Computed values

half-Heusler ScPdSb by DFT-HSE06 => calculated bandgap energy 0.47 eV; vs measured: band gap = 0.23 eV
W4SSe7 (Pm, No. 6), +1.2% shear strain between [010] and [001] by HSE06@PBE => calculated direct band gap 1.544 eV
Fe2PtPd3Ni2 (Amm2, No. 38), +3.6% uniaxial strain along [010] by DFT-PBEsol => total magnetic moment per atom 1.14 Bohr magnetons per atom
CuAu-ordered GaInSb2 (P-4m2) by AM05 => lowest zone-center optical phonon frequency (negative if imaginary) 44.67 cm^-1
Ho3Bi3V2O14 (R-3m, No. 166) by PBE+U => formation enthalpy -2.47 eV atom⁻¹
Cd2LiGe (F-43m, No. 216), at 4.5 GPa by DFT-r2SCAN => unit-cell edge length a 6.624 Å, theoretical density 6.956 g/cm³, mean nearest-neighbour (NN) spacing 2.868 Å, min. Li–1NN distance 2.868 Å, distance from Li to its farthest first-shell neighbor 2.868 Å, (V − V0)/V0 -6.818 %
PtNi3GeSi3 (Pm, No. 6) by DFT-r2SCAN => volume 13.1 Å3/atom
La3Sn4 (Cmcm, No. 63) by DFT-PBE => distance from La to its farthest first-shell neighbor 3.582 Å